Calculated properties

β-USi2 (P6/mmm), +3% biaxial strain in the (10-10) plane by DFT (PBEsol) → density of states N(E) averaged over approximately E_F ± 0.2 eV 1.827 states/eV per atom, ⟨v_F⟩ 1.704 10⁵ m/s, degree of spin polarisation around E_F 47.05 %, maximum atom-resolved spin moment 1.376 Bohr magnetons, strain energy E_s 16.16 meV atom⁻¹, average in-plane normal stress (+ tensile, − compressive) 5.000 GPa
ReS₃SeSn (C2/m) by r²SCAN+D3(BJ) → crystallographic density D_x 6.356 g/cm3, nearest-neighbor distance averaged over all atoms 2.442 Å, unit cell dimension a 24.74 Å, b-axis lattice constant 3.332 Å, cell parameter along the c axis 6.276 Å, ∠(a, c) of the conventional cell 104.1 °
BrI₂PbTl (Pmmm), at a pressure of 1 GPa by DFT (PBEsol) (remark: doubtful) → electron effective mass 0.51 m_0
CdSnTe₄Zn₂ (I4̄) by PET-MAD-S 1.6 (machine-learned potential) → lowest optical phonon frequency at Γ (imaginary shown as negative) 29.60 cm-1
Ba2CuP2 (Cmc21), +4.5% shear strain between [100] and [001] by hybrid DFT (HSE06) → calculated bandgap energy 0.0 eV
Pd₂PtSc (P4/mmm) by DFT (r2SCAN) → density of states N(E) averaged over approximately E_F ± 0.2 eV 0.677 states/eV per atom, ⟨v_F⟩ 3.980 10⁵ m/s, polycrystalline shear modulus in the Voigt-Reuss-Hill approximation 74.73 GPa, Young's modulus (Voigt–Reuss–Hill average) 196.6 GPa, single-crystal elastic constant C11 243.9 GPa, single-crystal elastic constant C12 149.2 GPa
As₂O₂S (P1), P1 ordering, 67% unlike pairs by rev-vdW-DF2 (remark: doubtful: it relaxed to a cell whose proportions differ from the given one's by over 8%) → volume per atom 20 Å³ per atom
Ta6CrMo5 (Immm), +3% biaxial strain in the (010) plane, other dimensions held by DFT (r2SCAN) (remark: doubtful) → strain energy E_s 46.43 meV atom⁻¹
AlCo₃RuTi₃ (C222₁), shear strain of +2.25% between the [100] and [010] directions by DFT (PBEsol) → net spin moment 0.2 μ_B/atom
C₆H₁₆O₁₄ (P1̄), biaxially strained by -1.5% in the (001) plane by optB86b-vdW → calculated lowest direct bandgap 5.342 eV
In₇Ti (Fm3̄m) by PBEsol+DMFT → largest paramagnetic-state d-shell local moment at long times 0.565 Bohr magnetons, largest instantaneous d-shell magnetic moment 1.788 Bohr magnetons, m*/m_band 1.241
Ba3HfMn2O9 (P-3m1), +4.5% shear strain between [0001] and [11-20] by DFT (r2SCAN) (remark: doubtful) → harmonic mean of the directional hole effective masses 1.335 m_0
CaPb₂Te₃ (P3̄m1), same cell size and shape as SrPb₂Te₃ by hybrid DFT (HSE06) → B_0 33 GPa
CoHfMnPt (Pmmm), biaxially strained by -1% in the (001) plane by DFT (PBEsol) → longest Mn–neighbour distance in the first coordination sphere 2.800 Å, ε_⊥ (normal to the (001) plane) 1.037 %
Mn₂S₆Ti (C2/m), at a pressure of 4 GPa by DFT (LDA) → net spin moment 0.6 μ_B/atom
Pb₄S₃Se₂Sn (I4/mmm) by MACE-MPA-0 (machine-learned potential) → lowest optical phonon frequency at Γ (imaginary shown as negative) -101.5 cm-1
rutile SnO2 (P42/mnm), +3% biaxial strain in the (100) plane by DFT (r2SCAN) → volume per atom 12 Å³ per atom [experimental value: unstrained SnO2 (P42/mnm): volume = 11.92 Å³/atom (diffraction)]
CdI2-type hafnium ditelluride, shear strain of +1.2% between the [112̄0] and [0001] directions by r²SCAN+D3(BJ) → density of states N(E) averaged over approximately E_F ± 0.2 eV 0.161 states/eV per atom, ⟨v_F⟩ 3.652 10⁵ m/s, strain energy E_s 0.185 meV atom⁻¹, shear stress 0.164 GPa
CdCu₂Se₄Si (I4̄2m) by DFT (r2SCAN) → crystallographic density D_x 5.402 g/cm3, nearest-neighbor distance averaged over all atoms 2.378 Å, unit cell dimension a 5.738 Å, cell parameter along the c axis 10.90 Å, avg. NN distance at the Si site (4 neighbors) 2.305 Å
TiCr5Tl2 (P-4m2) by OFR2 → E_form 0.5 eV per atom
Bi₂CdLa₂O₂Zn (P4̄m2) by DFT (PBEsol) → B_0 61 GPa
Pt4NiAg (P4/mmm), no spin by DFT (r2SCAN) → volume per atom 15 Å³ per atom
infinite-layer CuO₂Sr (P4/mmm) by r²SCAN+rVV10 → volume per atom 13 Å³ per atom
Pd₆TiY (Pmm2) by SevenNet-l3i5 (machine-learned potential) (remark: without LO-TO splitting) → highest optical phonon frequency at Γ 200 cm-1
Br₄HgLi₂ (Ama2) by r²SCAN+SOC → volume per atom 29 Å³ per atom
Al₂NiS₄ (C2/m) by DFT (PBEsol) (remark: not the ground state; doubtful) → E_form -0.8 eV per atom
Pb₂Se₃ (R3̄c) by vdW-DF-C09 → volume per atom 31 Å³ per atom
CoGa₂Hf (Cmcm), biaxially strained by -1% in the (100) plane by DFT (r2SCAN) → volume per atom 15 Å³ per atom [experimental value: unstrained CoGa2Hf (I4mm): volume = 15.17 Å³/atom (diffraction)]
tungsten mononitride (P6₃mc) by DFT (LDA) (remark: doubtful: it includes the strain energy of another functional's geometry) → relative total energy (Pnma phase taken as zero) 188.8 meV atom⁻¹
Fe₄MnNi₂PdPt₄ (P4mm) by DFT (r2SCAN) → calculated bandgap energy 0.0 eV
Ga2AlB2N5 (R3m) by DFT (r2SCAN) → harmonic mean of the directional hole effective masses 0.697 m_0
CCr₄Cu₂N (Pmm2), uniaxially strained by +1.5% along [001] by MS1 (remark: doubtful) → density of states N(E) averaged over approximately E_F ± 0.2 eV 0.541 states/eV per atom, degree of spin polarisation around E_F 23.58 %, maximum atom-resolved spin moment 2.571 Bohr magnetons